{"formula": "TiMoCo2Si2", "sg": "Pmn21", "xc": "DFT-PBEsol", "near-Fermi-level density of states (DOS, window half-width ≈ 0.4 eV) [states/eV per atom]": 0.657}
{"formula": "ordered Cs0.5Na0.5I", "sg": "No. 164", "xc": "DFT-PBE", "V/N [Å³/atom]": 46}
{"formula": "pyrochlore cadmium pyroniobate", "xc": "TPSS", "remark": "doubtful: it includes the strain energy of another functional's geometry", "enthalpy of formation [eV/atom]": -2.0}
{"formula": "Mn3RhN", "sg": "Pm-3m", "case": "at 3 GPa", "xc": "DFT-r2SCAN", "near-Fermi-level density of states (DOS, window half-width ≈ 0.2 eV) [states/eV per atom]": 1.264}
{"formula": "ordered Mg0.25Zn0.75S", "sg": "No. 156", "xc": "DFT (LDA)", "calculated energy gap [eV]": 2.1, "measured": "Mg0.25Zn0.75S (alloy, P63mc): band gap 3.95 eV (film, 300 K, optical transmission)"}
{"formula": "β-Zr2N2S", "case": "under uniaxial strain of +1.5% in the [1-100] direction", "xc": "DFT-r2SCAN", "ε_s": 22}
{"formula": "CuSn", "sg": "No. 166", "xc": "PET-OMAD-S (machine-learned potential)", "V/N [Å³/atom]": 18, "measured": "CuSn (P63/mmc): volume 19.33 Å³/atom (diffraction)"}
{"formula": "Li2MnN2", "sg": "P-3m1", "case": "+0.75% uniaxial strain along [1-100]", "xc": "LAK", "V/N [Å³/atom]": 8}
{"formula": "V11ReB8", "sg": "No. 10", "xc": "DFT-PBE", "V/N [Å³/atom]": 10}
{"formula": "MnPtSb", "sg": "No. 131", "xc": "DFT-r2SCAN", "near-Fermi-level density of states (DOS, window half-width ≈ 0.2 eV) [states/eV per atom]": 0.390, "spin polarisation in the vicinity of the Fermi level [%]": -11.80, "largest atomic spin magnetic moment [μ_B]": 4.260, "measured": "MnPtSb (F-43m): ordered moment 4.02 μB (for Mn, XMCD sum rules)"}
{"formula": "W6RhPt", "sg": "No. 123", "case": "(001) in-plane biaxial strain of +1%", "xc": "MACE-MPA-0 (machine-learned potential)", "strain energy [meV per atom]": 2.051, "mean biaxial stress (tension positive) [GPa]": 2.037}
{"formula": "antifluorite lithium telluride", "case": "at p = 2 GPa", "xc": "RPBE", "average electron effective mass [mₑ]": 0.36}
{"formula": "Sc2In", "sg": "No. 194", "case": "(10-10) in-plane biaxial strain of -1.2%", "xc": "DFT-r2SCAN", "V/N [Å³/atom]": 23}
{"formula": "Pd5In", "sg": "No. 25", "xc": "DFT-PBEsol", "remark": "doubtful", "near-Fermi-level density of states (DOS, window half-width ≈ 0.4 eV) [states/eV per atom]": 1.061}
{"formula": "Zn4S3Se", "sg": "P3m1", "xc": "r2SCAN+D4", "remark": "without LO-TO splitting", "highest optical phonon frequency at Γ [cm⁻¹]": 342}
{"formula": "Ta2Mo3Co3", "sg": "No. 38", "xc": "optB88-vdW", "calculated energy gap [eV]": 0.0}